Calculations on AlOF [Pmn21] with HSE06 hybrid DFT yield a calculated smallest direct gap of 6.48 eV.

Calculations on MgIBr [P-3m1] with r2SCAN meta-GGA yield a V/N of 32.0 A^3/atom.

With our DFT code (LDA), we obtain for TiC/HfO2 (1.8 nm)/SiO2 (0.74 nm) with 4 Pt in the contact plane a threshold voltage of 0.796 V, a number of channel carriers per unit area of 0.0185 10¹²/cm², a Φm,eff of 5.00 eV and a work per unit area to separate the interface into two free surfaces of 0.297 J/m^2.

With r2SCAN meta-GGA, we obtain for Hf5Ga3Si [No. 193] a V/N of 18.6 A^3/atom.

With r2SCAN, averaged at 300 K, we obtain for TlIF6 [No. 148] a direction-averaged hole mass of 1.79 m_e.

Calculations on Li2Ce4N4Se3 [No. 160] with r2SCAN+rVV10 yield a V/N of 18.0 A^3/atom.

Calculations on La2MgTe4 [No. 227] with r2SCAN meta-GGA yield a ρ of 4.92 g/cm^3, an E_compound − E_competing phases of 79 meV/atom and an atomization energy per atom of 4.23 eV per atom.

Calculations on the (11-21) surface of Ni2Si [P-62m] with r2SCAN meta-GGA (remark: on the first side of (11−21), nearest to Ni) yield a final-state energy for CH4 dissociation onto adjacent sites (r2SCAN) of 0.07 eV.

Calculations on the (12-1) face of Nd2MgTiO6 [No. 11] (alternative termination) with r2SCAN meta-GGA yield a specific surface energy of 1.32 J/m^2.

With r2SCAN meta-GGA, we obtain for LaCoGe3 [No. 107] a ρ of 7.43 g/cm^3, an atomization energy per atom of 4.63 eV per atom and a density of states at the Fermi level of 0.352 per eV per atom.

With r2SCAN+rVV10, we obtain for LaPdSbO6 [No. 149] a V/N of 13.7 A^3/atom.

Calculations on CaThIr [No. 63] with r2SCAN+rVV10 yield a total magnetic moment per atom of 0.00 μB per atom.

With our DFT code (PBE), we obtain for the Σ5(310) symmetric tilt grain boundary of W doped with O a work per unit area to separate the interface into two free surfaces of 4.01 J/m^2, an E_seg of the least bound solute of -2.79 eV and an excess free volume per unit boundary area of 0.477 angstrom.

Calculations on the C2H4 adsorbate at the calcium center in the (001) surface of MgO strained by −2% with PBE-D3 yield an adsorbate–site distance of 3.01 angstrom.

With PBE hop and exchange barriers with kinetic Monte Carlo, we obtain for Ag deposited on Pd(100) at 355 K and 15 ML/s a fraction of atoms intermixed into the seed by exchange of 0.0 %.

Calculations on Ba4Pd9Ag4H2 [R-3m] (no spin) with r2SCAN meta-GGA yield a V/N of 20.3 A^3/atom.

Calculations on AgRhO2 [No. 194] with r2SCAN+rVV10 yield a ρ of 8.00 g/cm^3, an E_compound − E_competing phases of 10 meV/atom and an atomization energy per atom of 4.41 eV per atom.

With r2SCAN meta-GGA, we obtain for the (01-12) face of SnMo6S8 [No. 148] a specific surface energy of 0.49 J/m^2.

With VASP (r2SCAN) with the Fermi model, we obtain for Si:As (60 nm, 4×10²⁰ cm⁻³) on Si:B (5×10¹⁸ cm⁻³) annealed for 5 s at 1150 °C with 1.6× interstitials an extent of dopant drive-in of 52.2 nm, a sheet resistance (Rsh) of 95.6 Ω/sq, a dopant roll-off at the junction of 8.30 nm/decade and a N_active at the surface of 15.1 10¹⁹ cm⁻³.

With r2SCAN+rVV10, we obtain for Si(BO3)Cl [Cc] a ΔHf of -2.50 eV per atom.

With r2SCAN meta-GGA, we obtain for URh2Si2 [No. 139] a V/N of 16.4 A^3/atom. In experiments on it, the volume is 15.94 Å³/atom (diffraction).

Calculations on HgAl2S4 [No. 227] with r2SCAN meta-GGA yield a ρ of 4.63 g/cm^3, an E_compound − E_competing phases of 19 meV/atom and an atomization energy per atom of 3.75 eV per atom. Experimentally, it has a density of 4.68 g/cm³ (spinel, metastable high-pressure phase, X-ray density).

With NEVPT2, we obtain for Sc2TeO6 [No. 150] a vertical excitation energy to the ⁴T2 state of Cr(III) of 1.94 eV and a Cr³⁺ ⁴T1(F) band energy of 2.94 eV.

With RPBE against the same mixture, we obtain for Heusler YPd2Sb (compare: mixture) a RPBE energy relative to the mixture of competing phases of 81 meV/atom.